C6H9BrN2O6P2 (P-1): calculated and measured properties

Volume. Calculations give 10.71 Å³/atom with r²SCAN+rVV10. Experiment gives 10.99 Å³/atom (100 K, diffraction).